| Formula | Space group | Case | Method | Remark | Result | experiment |
|---|---|---|---|---|---|---|
| Ti$_{3}$VCN$_{3}$ | R3m, No. 160 | boron substitutional on nitrogen (site 2 of 3), 1 in every 12 substituted | hybrid DFT (HSE06) | - | DOS within ~0.4 eV of E$_{F}$ 0.320 states/eV per atom | - |
| HfNb$_{2}$Mo$_{8}$(100) surface | C2/m, No. 12 | 7.8 Å slab | DFT (r2SCAN) | - | electron work function 3.9 eV | - |
| Y$_{3}$Zn$_{2}$Ga | P4/mmm, No. 123 | - | DFT (PBEsol) | - | average volume per atom 22 Å³/atom | - |
| LaAuS$_{2}$ | R-3m, No. 166 | - | PET-OMAD-S (machine-learned potential) | - | average volume per atom 30 Å³/atom | - |
| Pd$_{5}$AuAs | P4/mmm, No. 123 | indium substitutional on palladium (11-fold site), 1 in every 20 substituted | DFT (r2SCAN) | - | lattice parameter a 4.000 Å; lattice parameter c 7.107 Å; doped-site bond distance d$_{avg}$, averaged over the 2 nearest neighbours 2.726 Å; ΔV/V (per-atom volumes) 1.727 % | - |
| Rb$_{2}$TeBr$_{6}$ (rubidium hexabromotellurate(IV)) | I4/m, No. 87 | - | rSCAN | - | calculated band-gap energy 2.4 eV | Rb2TeBr6 (Fm-3m): optical gap 2.19 eV (optical) |
| FeCo$_{8}$Ni$_{3}$ | P-31m, No. 162 | - | hybrid DFT (HSE06) | - | DOS within ~0.4 eV of E$_{F}$ 0.357 states/eV per atom; spin polarization near the Fermi level -44.01 %; maximum spin magnetic moment on a single atom 3.164 μ_B | - |
| SeS (selenium monosulfide) | P2$_{1}$2$_{1}$2$_{1}$, No. 19 | arsenic substitutional on sulfur (site 2 of 2), 1 in every 16 substituted | optB88-vdW | doubtful: it includes the strain energy of another functional's geometry | substitutional energy 0.6 eV | - |
| Ba2IrCu | R3m | - | DFT (r2SCAN) | - | lattice parameter a 4.394 Å; lattice parameter c 25.35 Å; mass density 6.232 g/cc; average nearest-neighbor distance ⟨d$_{NN}$⟩ 2.889 Å; average distance d$_{avg}$ from Cu to the 3 nearest atoms 2.537 Å | - |
| Hf$_{4}$N$_{5}$ | I4/m, No. 87 | neutral hafnium vacancy, supercell of 36 atoms, under nitrogen-rich conditions | r²SCAN+SOC | doubtful: it includes the strain energy of another functional's geometry | ΔE$_{f}$ -0.3 eV | - |
| BaAgZn2 | R3m | (11-20) surface, 6.7 Å film | r²SCAN+SOC | - | DOS within ~0.2 eV of E$_{F}$ 0.449 states/eV per atom | - |
| BaSrO$_{2}$ | P-6m2, No. 187 | - | rigid-ion Morse (force field) | - | average volume per atom 19 Å³/atom | - |
| HfTa$_{2}$Ge$_{2}$(100) surface | P4/mbm, No. 127 | 6.9 Å slab | DFT (PBEsol) | - | surface energy σ 2.5 J/m² | - |
| NbNi2Al | P4/mmm | (110) surface, 13.7 Å film | DFT (r2SCAN) | - | surface energy σ 2.1 J/m² | - |
| Ba$_{2}$MgF$_{6}$ | I4/mmm, No. 139 | - | DFT (r2SCAN) | - | E$_{form}$ -4.1 eV/atom | - |
| Ga$_{2}$Te$_{5}$ (digallium pentatelluride) | I4/m, No. 87 | zinc substitutional on tellurium (4-fold site), 1 in every 20 substituted | hybrid DFT (HSE06) | - | calculated widest DOS gap near the Fermi level E$_{F}$ 1.563 eV; calculated energy separation between the highest filled and lowest empty states 1.563 eV | Ga2Te5 (I4/m): smallest direct gap 1.36 eV (film, optical absorption corrected for scattering) |
| Co$_{3}$PtNi$_{2}$ | - | thin film exposing the (100) face, film thickness ~11 Å, plane indexed on the ordered lattice | BEEF-vdW | - | DOS within ~0.2 eV of E$_{F}$ 1.150 states/eV per atom; spin polarization near the Fermi level -71.05 %; maximum spin magnetic moment on a single atom 1.882 μ_B | - |
| MoMnAs(110) surface | F-43m, No. 216 | 11.9 Å slab | DFT (r2SCAN) | doubtful | surface energy σ 1.9 J/m² | - |
| IrCo5Ni | I4mm | (100) surface, 5.1 Å film | DFT (PBEsol) | doubtful: the cells may differ in a second way, such as a distortion that only some of them made, so their differences needn't come from the stated change | surface energy σ 2.8 J/m² | - |
| Hf$_{3}$Zr$_{3}$TiN$_{8}$ | R-3m, No. 166 | neutral carbon interstitial defect, 60-atom simulation cell | r²SCAN+SOC | - | DOS within ~0.4 eV of E$_{F}$ 0.197 states/eV per atom | - |
| Pt$_{3}$Si | Pnma, No. 62 | gold substitutional on platinum (10-fold site), 8.33% Au-doped | HSE12 | - | DOS within ~0.4 eV of E$_{F}$ 0.217 states/eV per atom | - |
| MgSnSi$_{2}$O$_{7}$ | C2, No. 5 | aluminum substitutional on silicon, 1 in every 6 substituted | vdW-DF2 | - | total magnetic moment per cell 1 μ_B; maximum spin magnetic moment on a single atom 0.391 μ_B | - |
| Pt$_{5}$PdGe$_{2}$Si | Cm, No. 8 | neutral platinum vacancy (site 2 of 3), 27-atom cell, chemical potentials of the pure elements | DFT (PBEsol) | - | ΔE$_{f}$ 0.9 eV | - |
| InBi | P-6m2 | (11-20) surface, 15.4 Å film | DFT (PBEsol) | - | DOS within ~0.2 eV of E$_{F}$ 0.454 states/eV per atom | - |
| B4 magnesium monosulfide(11-20) surface | - | 10.1 Å slab | TASK | - | valence band maximum below the vacuum level 6.8 eV | - |
| MnN | I4/m | (101) surface, 8.3 Å film | DFT (PBEsol) | - | DOS within ~0.2 eV of E$_{F}$ 0.691 states/eV per atom; spin polarization near the Fermi level -21.64 %; maximum spin magnetic moment on a single atom 1.469 μ_B | - |
| Fe$_{6}$Co$_{5}$Pd | P-3m1, No. 164 | iridium substitutional on cobalt (site 3 of 3), 1 in every 15 substituted | DFT (r2SCAN) | - | substitutional energy 0.1 eV | - |
| RuWO$_{5}$(110) surface | Amm2, No. 38 | 4.0 Å slab | TM | doubtful: a missing or small moment may come from starting with too little spin, or none | valence band maximum below the vacuum level 6.8 eV | - |
| Ba4Mg5Y | P4/mmm | (110) surface, 5.8 Å film | optB88-vdW | doubtful: it includes the strain energy of another functional's geometry | surface energy σ 0.7 J/m² | - |
| Hf$_{3}$ZrS$_{7}$Se | P3m1, No. 156 | tin substitutional on hafnium (site 2 of 3), 1 in every 12 substituted | r²SCAN+rVV10+SOC | doubtful: it includes the strain energy of another functional's geometry | substitutional energy 4.1 eV | - |
| La8AgCu2 | C2/m | (010) surface, 7.7 Å film | DFT (r2SCAN) | - | DOS within ~0.2 eV of E$_{F}$ 1.255 states/eV per atom | - |
| YZnPS | - | neutral antisite phosphorus on the sulfur sublattice in a sheet, 32-atom simulation cell | HISS | doubtful | calculated widest DOS gap near the Fermi level E$_{F}$ 1.111 eV | - |